Er7Ni2Te2 (Imm2): theory against experiment

Volume: calculated: GGA-PBE 25.65 Å³/atom; r2SCAN+rVV10 24.92 Å³/atom; r²SCAN 25.34 Å³/atom | expt.: 25.26 Å³/atom (110 K, diffraction)